Compound  Symmetry  Method  Result  observed
monoclinic Ag3PtCl2F6  C2/m, No. 12  r²SCAN  magnetic moment on the chlorine atom 0.06 Bohr magnetons  -
tetragonal CaY$_2$Pt$_3$  P4/mmm, no. 123  r²SCAN  calcium 3d density of states at the Fermi energy per eV per calcium atom 0.35; yttrium 4d density of states at the Fermi energy per eV per yttrium atom 0.53; platinum 5d density of states at the Fermi energy per eV per platinum atom 0.17  -
Li2PaI8  C2/m  r2SCAN+rVV10  closest Li–I contact distance 2.66 Å; closest Pa–I contact distance 2.92 Å  -
orthorhombic La$_3$YSn$_2$  Ibam, no. 72  r²SCAN  relative change in magnetic moment per unit volumetric strain, (dM/M)/(dV/V) 0.67; bulk modulus B 47.0 GPa  -
delafossite AgRhO$_2$  -  r²SCAN  calculated E$_g$ 0.9 eV  band gap = 1.7 eV (powder, diffuse reflectance)
HoP5  P21/m  r2SCAN shifted to the HSE06 gap  long-wavelength index of refraction 3.32; ε$_∞$ 11.0; RI at 589 nm 3.74; long-wavelength Δn 0.145; birefringence at 589 nm 0.440; E$_{onset}$ (direct absorption, α = 1/μm) 1.36 eV  -
La4Sb2AsP  P2/m  r2SCAN+rVV10  ħω_p 0.94 eV; Fermi velocity v$_F$ (rms) 3.87 ×10⁵ m/s; ρ$_{0λ}$ product 226 ×10⁻¹⁶ Ω m²; smallest intraband plasma frequency 0.88 eV; highest plasma frequency ω$_p$ in any direction 1.01 eV; resistivity × MFP along the best axis 205 ×10⁻¹⁶ Ω m²  -
triclinic Cs$_{12}$NbIn$_6$As$_9$  P$\bar{1}$, no. 2  r2SCAN+rVV10  energy above the ground-state hull 0.0 meV per atom; E$_{coh}$ 2.77 eV/atom; D$_{calc}$ 4.98 g/cm^3  density = 4.952 g/cm³ (triclinic, calculated from X-ray cell)
tetragonal AgMnAsS$_3$  P4$_3$22, no. 95  r²SCAN  m$_h$ (∥ ab) 0.82 mₑ; c-axis hole effective mass 7.3 mₑ  -
orthorhombic Sn$_2$O(CN$_2$) (tin(II) oxide carbodiimide)  Pccn, no. 56  r²SCAN  average Sn Bader charge 1.36 e; average C Bader charge 1.80 e; average O Bader charge -1.34 e; average N Bader charge -1.60 e  -
monoclinic Sc$_3$Rh$_2$Ga$_4$  C2/m, no. 12  r²SCAN  volume-normalized absorption cross section of a small nanosphere in water (400–700 nm) 15 μm²/μm³; volume-normalized absorption cross section of a small nanosphere in water (700–1350 nm) 5.8 μm²/μm³  -
trigonal YbAl$_2$Si$_2$  P$\bar{3}$m1, no. 164  r²SCAN  Im ε$_{inter}$ at ħω = 3 eV 23; Im ε$_{inter}$ at ħω = 5 eV 12  -